| Crystal | Space group | Case | Method | Remark | Result | observed |
|---|---|---|---|---|---|---|
| (010) TiGeSi surface | Fdd2, No. 43 | 10.7 Å thin film | DFT-PBE | - | calculated band gap 0.00 eV | - |
| (110) ordered K0.5Rb0.5Au surface | Fm-3m, No. 225 | 5.8 Å thin film | DFT-PBE | - | surface energy 0.15 J/m² | - |
| ScIn2Cu3O6 | C2/m | - | DFT-r2SCAN | - | shortest distance between two atoms 1.825 Å | - |
| ordered Ge1.5Si1.5N4 | R3, No. 146 | C atom occupying a N lattice site (next to 2 Ge and 1 Si), site fraction 1/16 | DFT-PBE | - | calculated widest gap near the Fermi level 1.530 eV; calculated gap between filled and empty levels 1.085 eV | - |
| TaN | P-3m1, No. 164 | -1.5% biaxial strain in the (0001) plane | DFT-PBEsol | - | density of states within about 0.4 eV of the Fermi level 0.228 states/eV per atom | - |
| Sn3Se2S4 | P-1, No. 2 | sheet, layer number N = 1 | r²SCAN+D3(BJ) | - | mean distance to the nearest neighbour 2.595 Å; height between the outermost atoms 3.220 Å; lattice constant a 6.425 Å; lattice constant b 11.13 Å | - |
| 2H-SiC | P6_3mc, No. 186 | N atom occupying a C lattice site, biaxial ε∥ = +1.5% on (0001), doping level 1/18 | DFT-PBE | - | calculated widest gap near the Fermi level 2.518 eV; calculated gap between filled and empty levels 0.000 eV | undoped SiC (2H, P63mc): band gap 3.33 eV (indirect, exciton gap) |
| ordered Ge0.5Si2.5N4 | Pm, No. 6 | neutral N vacancy (site 2 of 8), 28-atom simulation cell, with respect to the elemental phases | DFT-PBEsol | - | defect formation energy 5.38 eV | - |
| TlI | Fm-3m, No. 225 | - | PBE0@PBE | - | calculated band gap 3.48 eV | TlI (Cmcm): band gap 2.8 eV |
| Ga2SeS | - | sheet | WC | - | electron affinity 3.63 eV | - |
| ordered Sn0.125Ge0.875 | P3m1, No. 156 | neutral Sn antisite on the Ge site (site 2 of 7), 32-atom simulation cell, Sn-rich chemical potentials | PET-OMat-S (machine-learned potential) | - | defect formation energy 0.18 eV | - |
| MoSeTe | P6_3mc, No. 186 | - | DFT-HSE06 | - | calculated widest gap near the Fermi level 1.111 eV; calculated gap between filled and empty levels 1.111 eV | - |
| WRu | Amm2, No. 38 | - | DFT-r2SCAN | doubtful: the average over energy may be far from the value at the Fermi level itself, and can even change the other way | density of states within about 0.4 eV of the Fermi level 0.700 states/eV per atom | - |
| Au5Sn | R32, No. 155 | As atom occupying a Sn lattice site, site fraction 1/4 | PBE+D3(BJ) | doubtful | density of states within about 0.4 eV of the Fermi level 0.276 states/eV per atom | - |
| PbBrI | P3m1, No. 156 | sheet, number of layers: 3 | GLLB-SC | - | calculated band gap 4.17 eV | - |
| PbSi3 | R3m | P substituting for Si (next to 3 Pb and 1 Si), 1 in 21 | DFT-PBE | doubtful | density of states within about 0.4 eV of the Fermi level 0.185 states/eV per atom | - |
| Ga4Al4P3As5 | Pm, No. 6 | Cd atom occupying a Ga lattice site (site 4 of 4), site fraction 1/8 | DFT-PBEsol | - | lattice constant a 6.811 Å; lattice constant b 3.962 Å; lattice constant c 13.06 Å; mean distance from the doped site to its 4 nearest neighbours 2.533 Å; change in volume per atom 1.115 % | - |
| ordered CdSe0.5S0.5 | P4/mmm, No. 123 | - | r²SCAN+D4 | - | bulk modulus 79 GPa | - |
| (110) ZnSe surface | - | 12.2 Å thin film | DFT-PBE | - | ionization potential 5.70 eV | ionisation energy 6.82 eV ((110) face) |
| ordered Zr0.2Ti0.8N | R-3m, No. 166 | B atom occupying a N lattice site (site 1 of 3), with 5% boron | DFT-PBEsol | - | lattice constant a 3.032 Å; lattice constant c 37.19 Å; mean distance from the doped site to its 6 nearest neighbours 2.144 Å; change in volume per atom 0.831 % | - |
| stannite-type Cu2ZnSnSe4 | - | I atom occupying a Se lattice site, site fraction 1/20 | DFT-r2SCAN | - | calculated gap between filled and empty levels 0.000 eV | - |
| ordered Ta0.5Nb0.5S2 | - | sheet | DFT-PBEsol | doubtful: the cell and its end members may not have kept one structure | energy of mixing from TaS2 and NbS2 as such sheets -2.372 meV/atom | - |
| ordered Mg0.2Zn0.8O | I-4, No. 82 | - | SevenNet-l3i5 (machine-learned potential) | - | volume 12.4 Å³ per atom | - |
| Ga2S3 | Imm2 | - | DFT (LDA) | - | volume 20.6 Å³ per atom | Ga2S3 (Cc): volume 21.34 Å³/atom (294 K, diffraction) |